{"compound": "tetragonal KNb4O5F", "space_group": "P4/mmm", "system": "B_{O} defect (4-fold site), 1 in every 15 substituted", "method": "r2SCAN meta-GGA", "D(E) averaged from about 0.4 eV below to about 0.4 eV above E_F [states/eV per atom]": 0.294}
{"compound": "hexagonal La3Sc", "space_group": "P63/mmc", "system": "(0001)-oriented surface, film 5.7 angstroms in thickness", "method": "DFT-LDA", "D(E) averaged from about 0.2 eV below to about 0.2 eV above E_F [states/eV per atom]": 1.722}
{"compound": "monoclinic Sc5InN6", "space_group": "C2/m", "method": "optB88-vdW", "hole effective mass (harmonic mean over directions) [m_e]": 0.470}
{"compound": "wurtzite GeC", "space_group": "P63mc", "method": "GGA-PBEsol", "V/N [A^3/atom]": 12.0}
{"compound": "tetragonal Ga2AlSb3", "space_group": "I-4m2", "method": "PBE+D4", "computed bandgap energy [eV]": 0.38}
{"compound": "orthorhombic CoCuO4", "space_group": "Cmmm", "system": "(100)-oriented surface, film 9.1 angstroms in thickness", "method": "GGA-PBEsol", "WF [eV]": 7.50}
{"compound": "monoclinic VCo2NiSi2", "space_group": "P21/m", "method": "GGA-PBEsol", "formation enthalpy [eV atom⁻¹]": -0.55}
{"compound": "rhombohedral PdAu", "space_group": "R-3m", "system": "(11-20)-oriented surface, film 7.2 angstroms in thickness", "method": "SevenNet-l3i5 (machine-learned potential)", "surface energy σ [J m⁻²]": 1.31}
{"compound": "orthorhombic diindium pentatelluride (In2Te5)", "space_group": "Cmc21", "system": "2D form, layer count 2", "method": "PBEsol+D3", "ionization energy [eV]": 4.97}
{"compound": "monoclinic ordered Mg0.5Cd0.5Cl2", "space_group": "C2/m", "method": "MACE-MPA-0+D3(BJ) (machine-learned potential)", "Voigt–Reuss–Hill shear modulus [GPa]": 14.46, "VRH Young's modulus [GPa]": 36.42}
{"compound": "orthorhombic Ta5B6", "space_group": "Cmmm", "system": "N_{B} defect (site 3 of 3), 8.33% N substitution", "method": "r2SCAN meta-GGA", "D(E) averaged from about 0.4 eV below to about 0.4 eV above E_F [states/eV per atom]": 0.262}
{"compound": "tetragonal tin disulfide (SnS2)", "space_group": "I-42d", "system": "(110)-oriented surface, film 13.6 angstroms in thickness", "method": "r2SCAN meta-GGA", "computed direct band gap [eV]": 1.918, "observed": "bulk SnS2 (P-3m1): smallest direct gap = 2.88 eV (optical measurement)"}
{"compound": "trigonal NbMoCN", "space_group": "P3m1", "system": "P_{N} defect (next to 6 Mo), 1 in every 8 substituted", "method": "GGA-PBE", "D(E) averaged from about 0.4 eV below to about 0.4 eV above E_F [states/eV per atom]": 0.438}
{"compound": "Mg3Cd", "system": "(111) film, about 13 Å thick, with Al for the outermost Cd", "method": "GGA-PBEsol", "remark": "doubtful", "D(E) averaged from about 0.2 eV below to about 0.2 eV above E_F [states/eV per atom]": 0.392}
{"compound": "orthorhombic ordered Si1.5Ge0.5C", "space_group": "C2221", "system": "(110)-oriented surface, film 13.6 angstroms in thickness", "method": "GGA-PBE", "electron affinity (EA) [eV]": 4.16}
{"compound": "trigonal MoWSSe3", "space_group": "P3m1", "system": "S_{W}^{×} defect, 24 atoms per supercell", "method": "PBE+D3(BJ)", "remark": "doubtful: the moment doesn't fit the electron count, so bands are partly filled on this k-mesh", "total spin magnetic moment of the cell [Bohr magnetons]": 0.818, "maximum site-projected spin moment [Bohr magnetons]": 0.092}
{"compound": "Sr2CuAsO6", "space_group": "Fm-3m", "system": "Sn substituting for As, 1 in 4", "method": "GGA-PBEsol", "lattice constant a [Å]": 7.738, "mean dopant–neighbour distance over the 6 closest atoms [Å]": 2.017, "relative change in mean atomic volume [%]": 2.531}
{"compound": "tetragonal Li2Mg", "space_group": "I4/mmm", "method": "GGA-PBE", "remark": "doubtful: the cell and its end members may not have kept one structure", "mixing energy relative to Mg and Li in the P63/mmc structure [meV atom⁻¹]": -44.57}
{"compound": "η-AuSn4", "space_group": "Ccce", "system": "(001)-oriented surface, film 9.8 angstroms in thickness", "method": "SevenNet-l3i5 (machine-learned potential)", "surface energy σ [J m⁻²]": 0.29}
{"compound": "orthorhombic ordered AlP0.25As0.75", "space_group": "Pmm2", "system": "Vac_{Al}^{×} defect (next to 4 As), -2.4% biaxial strain in the (001) plane, 32-atom supercell", "method": "GGA-PBE", "remark": "doubtful", "total spin magnetic moment of the cell [Bohr magnetons]": 0.385, "maximum site-projected spin moment [Bohr magnetons]": 0.077}
{"compound": "orthorhombic Ga2AlAs3", "space_group": "Imm2", "method": "SevenNet-l3i5 (machine-learned potential)", "V/N [A^3/atom]": 23.8}
{"compound": "trigonal ordered Mg0.5Zn0.5O", "space_group": "P3m1", "method": "GGA-PBE", "lattice constant a [Å]": 3.298, "lattice parameter c [Å]": 20.87}
{"compound": "trigonal ordered In0.5Ga0.5As", "space_group": "P3m1", "system": "Si_{As} defect (next to 3 Ga and 1 In), 1 in every 18 substituted", "method": "GGA-PBE", "lattice constant a [Å]": 4.204, "lattice parameter c [Å]": 6.958, "mean dopant–neighbour distance over the 4 closest atoms [Å]": 2.497, "relative change in mean atomic volume [%]": -0.407}
{"compound": "Co2GaAs", "system": "film, in (001) orientation,, roughly 9 angstroms thick, using the ordered phase's crystallographic axes, outermost cobalt atoms replaced by nickel", "method": "GGA-PBE", "average nearest-neighbor distance [Å]": 2.353, "thickness between the outermost atoms [Å]": 7.998, "substituent–host NN distance in the slab [Å]": 2.355}